formula	symmetry	case	functional	result	observed
ScAl₃SiC₄	P3m1, no. 156	-	DFT (r2SCAN)	density 3.30 g/cm3; decomposition energy ΔE_d (compound minus competing phases) 62 meV/atom; cohesive energy (E_coh) 5.93 eV atom⁻¹	-
LiPO3	R3c	-	GW (G0W0 from r²SCAN)	calculated electronic band gap 6.51 eV	-
MgIn₂Se₄	Imma, no. 74	-	HSE06+D3	V/N 24.6 Å^3/atom	-
Li₅ReO₆	C2/m, no. 12	(111̄) surface	HSE06, with the vacuum from r²SCAN+rVV10	HSE06 ionization potential 7.30 eV; E_vac − E_CBM (HSE06, most stable face) 3.68 eV	-
GaP incorporating 45% InP and 10^18.27 magnesium atoms per cm³, grown at 1000 °C with anion share 0.65 under a hydrogen pressure of 10^−1 bar and subsequently heat-treated at 475 °C	-	-	our DFT code (r²SCAN)	base-10 logarithm of the hole concentration per cm³ 18.17; compensating charge density (log10 of the value in cm⁻³) 13.59; μ − μ_sat -0.526 eV	-
9 µm of 2H-BN, doped to 2e15 cm⁻³	-	-	DFT-PBEsol	formation energy relative to the binaries 16.4 meV/atom	-
AlAsO4	Cmmm	-	hybrid DFT (HSE06)	calculated electronic band gap 3.62 eV	-
NaHS	P2₁/m, no. 11	-	r²SCAN+rVV10	density 1.87 g/cm3; decomposition energy ΔE_d (compound minus competing phases) -96 meV/atom; cohesive energy (E_coh) 3.00 eV atom⁻¹	NaHS (R-3m): density = 1.79 g/cm³ (given as specific gravity)
In displaced from its lattice site in AlAs at +2.4% strain	-	-	DFT-PBEsol	FP formation energy 5.15 eV; Ω_rel (pair) 0.0842 Å^3	-
IrInSn	F4̄3m, no. 216	(111) surface	DFT (r2SCAN)	energy barrier for dissociating gaseous H₂O on the surface (r²SCAN) 0.33 eV; ΔE‡_diss(H₂O*, r²SCAN) 0.69 eV; r2SCAN transition-state energy for H₂O dissociation 0.33 eV; r²SCAN adsorption energy E_ads of molecularly adsorbed H₂O -0.36 eV; energy of dissociatively adsorbed H₂O with adjacent fragments, using the r²SCAN functional -0.19 eV	-
Al₂TeSe₂	Cc, no. 9	-	HSE06+D3	calculated electronic band gap 1.80 eV	-
TiW4As4	I4/m	(100) surface	DFT (r2SCAN)	work function φ 4.68 eV	-
Ba2ZnO2Cl2	I4/mmm	-	the study of doping limits (r²SCAN, against HSE06's band edges)	p-type doping limit above the VBM 0.32 eV; n-type dopability limit below the conduction-band minimum (CBM) 1.12 eV	-
ZrSn2O6	P42/mnm	-	DFT (r2SCAN)	hydrogenic donor binding energy 25.24 meV; hydrogenic donor radius 18.0 Å; static dielectric constant for point-charge screening 15.7	-
2H-AgAlO₂	-	-	hybrid DFT (HSE06)	calculated electronic band gap 2.88 eV	AgAlO2 (Pna21): band gap = 2.95 eV (powder)
IrSb	P6₃/mmc, no. 194	(101̄1) surface	DFT-PBE	specific surface energy 0.88 J/m²	-
CaSnI4	C2/m	-	HSE06+D3	V/N 38.5 Å^3/atom	-
Ni₂GaAlSi	P3m1, no. 156	(011̄2) surface	learned potential, on a structure that it relaxed and DFT didn't	machine-learning force field (MLFF) adsorption energy ΔE_ads of C at a geometry relaxed only with the MLFF 2.68 eV; machine-learning force field (MLFF) adsorption energy ΔE_ads of O at a geometry relaxed only with the MLFF -0.90 eV; E_ads(C) − E_ads(O) from an MLIP (MLIP-relaxed structure, no DFT relaxation) 3.58 eV	-
CdSb₂O₄	P2/m, no. 10	-	r²SCAN+D4	V/N 16.1 Å^3/atom	-
A-type NiSi₂/Si (Pt first, 1/3 Sb in plane 0, doping 2 × 10²⁰ cm⁻³)	-	-	our DFT code (PBE)	work of separation W_sep 2.15 J/m²; depth of the Fermi level in the slab's own bands 0.00 eV; log10 of the n-type specific contact resistance -9.08 Ω cm²; log10 of the p-type contact resistance-area product -8.42 Ω cm²	-
SbPO4	C2/c	-	DFT (r2SCAN)	V/N 12.0 Å^3/atom	-
PbLa₂S₃F₂	P4/nmm, no. 129	-	hybrid DFT (HSE06)	calculated smallest direct band-gap energy E_g,dir 1.86 eV	-
sulfur–tin complex in a silicon layer of thickness 15 µm and dopant density 1×10¹⁴ cm⁻³	-	-	VASP (PBE, one k-point)	first level above the valence band edge 0.358 eV; last level's depth below the conduction band minimum 0.454 eV; log10(J_dark) -16.2 A/cm²	-
Ca(H₂PO₂)₂	C2/c, no. 15	-	r²SCAN+rVV10	density 2.10 g/cm3; decomposition energy ΔE_d (compound minus competing phases) 52 meV/atom; cohesive energy (E_coh) 4.37 eV atom⁻¹	density = 2.02 g/cm³ (monoclinic)